Calculated properties

Q: What does RPBE give for the (11-20) surface of InAlPSb (R3m) (10.5 Å film)?
A: The electron affinity χ is 4.1 eV.

In the lab, GeZrO4 (I41/a) shows a volume of 10.41 Å³/atom (diffraction).
Task: estimate the GGA-PBEsol result for GeZrO4 (Cmmm, No. 65).
Answer: cell volume per atom 11 Å³ per atom

In experiments on Sc2In (P63/mmc), a = 5.05, c = 6.3 Å (powder).
Q: What does GGA-PBE give for Sc2In intermetallic (P6_3/mmc, No. 194)?
A: The cell length a is 5.061 Å and the c is 6.295 Å.

Task: estimate the r2SCAN+rVV10 result for HInO2 (Pmn2_1, No. 31).
Answer: E_f -1.6 eV per atom

In the lab, NaMnSb (P4/nmm) shows a = 4.447 Å (powder, 24 K, neutron diffraction).
Task: estimate the GGA-PBEsol result for the sodium manganese antimonide NaMnSb (P4/nmm, No. 129).
Answer: cell length a 4.310 Å and c 7.396 Å

Experimentally, bulk ZnGeN2 (Pna21) has a band gap of 3.2 eV (powder, diffuse reflectance at room temperature).
Q: What does GGA-PBEsol give for orthorhombic ZnGeN2(100) surface (t_film = 10.9 Å)?
A: The theoretical electronic band gap is 1.1 eV.

Q: What does GGA-PBEsol give for neutral C on the Si site (site 3 of 6) in Si6C5Ge (P1, No. 1) (simulation box of 36 atoms)?
A: The average outward relaxation of the first-neighbor shell around the defect is -0.254 Å and the largest displacement magnitude among host-lattice atoms is 0.273 Å.

Task: estimate the GGA-PBEsol result for Ge substituting for Bi in Cu2GaBi intermetallic (P-6m2, No. 187) (1 in every 8 substituted).
Answer: substitution energy E_sub -0.2 eV

Task: estimate the SevenNet-l3i5 (machine-learned potential) result for a (110) slab of TiWNi2 intermetallic (P4/mmm, No. 123) (t_film = 3.7 Å).
Answer: surface energy 2.2 J/m^2

Q: What does r²SCAN give for the calcium magnesium selenide Ca3MgSe4 (Pm-3m, No. 221)?
A: The CBM effective mass is 0.21 m_e.

Q: What does GGA-PBEsol give for ordered Mg0.5Zn0.5CuO2 (Pmmm, No. 47)?
A: The cell volume per atom is 9 Å³ per atom.

Task: estimate the GGA-PBEsol result for NiPtGeSi (Pmc2_1, No. 26).
Answer: cell length a 3.508 Å, unit-cell parameter b 5.897 Å, c 5.411 Å, volumetric mass density 10.52 g/cm3, average nearest-neighbor distance 2.339 Å and minimum nearest-neighbour distance 2.328 Å

Task: estimate the r²SCAN result for As substituting for S in Mg3SSeTe (Imm2, No. 44) (1 in every 5 substituted).
Answer: substitution energy E_sub 3.0 eV

Q: What does GGA-PBEsol give for Ru3Pd intermetallic (Pm-3m, No. 221)?
A: The E_f is 0.2 eV per atom.

Task: estimate the r²SCAN result for a neutral Cu-site vacancy in Cu2ScN2I (P-6m2, No. 187) (simulation box of 24 atoms).
Answer: DOS within ~0.4 eV of EF 0.706 states/eV per atom

Task: estimate the GGA-PBE result for Si2CGe (P3m1, No. 156).
Answer: DOS within ~0.2 eV of EF 0.249 states/eV per atom and average Fermi velocity 5.515 10⁵ m/s

Task: estimate the DFT-LDA result for I substituting for Se in CdZnSSe (R3m) (1 in 7).
Answer: substitution energy E_sub 1.2 eV

Task: estimate the GGA-PBE result for ordered TaAs0.5P0.5(010) surface (Imm2, No. 44) (t_film = 6.8 Å).
Answer: average nearest-neighbor distance 2.527 Å, film thickness measured between the outermost atomic centers 5.673 Å and minimum nearest-neighbour distance 2.486 Å

Q: What does revTPSS give for a (001) slab of bismuth aluminum oxide BiAlO3 (C2/m, No. 12) (t_film = 13.5 Å)?
A: The electron affinity χ is 3.4 eV.

Task: estimate the PW91 result for the (010) surface of HfZrSi2 (Pmc21) (5.3 Å film).
Answer: theoretical electronic band gap 0.0 eV

Task: estimate the PBE+D3(BJ) result for a sheet of rhombohedral Bi2Se3 (R-3m, No. 166) (2 layers thick).
Answer: IP 5.5 eV

Task: estimate the PET-OMat-S (machine-learned potential) result for neutral In on the Ga site (site 2 of 4) in indium gallium antimonide InGa2Sb3 (P1, No. 1) (24-atom supercell, referenced to the pure elements).
Answer: formation energy 0.1 eV

Task: estimate the GGA-PBEsol result for a neutral F vacancy in FeOF (Pmn21) (24-atom cell).
Answer: M_tot per cell 0.910 μ_B and largest local spin magnetic moment μ_spin 3.288 μ_B

Task: estimate the GGA-PBEsol result for the neutral Si self-interstitial in cobalt nickel silicide CoNiSi4 (P-1, No. 2) (simulation box of 36 atoms).
Answer: largest displacement magnitude among host-lattice atoms 0.316 Å

Q: What does GGA-PBEsol give for a neutral P-site vacancy (site 3 of 5) in Ga6P5As (P3m1, No. 156) (simulation box of 36 atoms)?
A: The theoretical energy gap between occupied and unoccupied states is 0.000 eV.

Task: estimate the GGA-PBEsol result for Sn2GeSeTe2(11-20) surface (P3m1, No. 156) (t_film = 6.4 Å).
Answer: IP 4.5 eV

Task: estimate the GGA-PBE result for a neutral Ge vacancy (site 2 of 5) in SiGe5N8 (Pm) (28-atom cell).
Answer: average outward relaxation of the first-neighbor shell around the defect 0.025 Å and largest displacement magnitude among host-lattice atoms 0.223 Å

Q: What does GGA-PBEsol give for a neutral Si-site vacancy (next to 4 Ge, 1 Si and 5 W) in W3Ge2Si4 (Fmm2, No. 42) (simulation box of 27 atoms)?
A: The DOS within ~0.4 eV of EF is 0.343 states/eV per atom.

Q: What does GGA-PBE give for the neutral Br self-interstitial in beryllium bromide BeBr2 (P3_121, No. 152) (simulation box of 27 atoms)?
A: The largest displacement magnitude among host-lattice atoms is 1.112 Å.

Q: What does GGA-PBEsol give for MoSiC2 (P-4m2)?
A: The E_f is 0.4 eV per atom.

Task: estimate the PET-OMat-S (machine-learned potential) result for Ge2SiC(11-20) surface (P3m1, No. 156) (t_film = 5.3 Å).
Answer: surface energy 0.7 J/m^2

Q: What does DFT-LDA give for B2 FeTi(110) surface (t_film = 12.4 Å)?
A: The DOS within ~0.2 eV of EF is 0.724 states/eV per atom.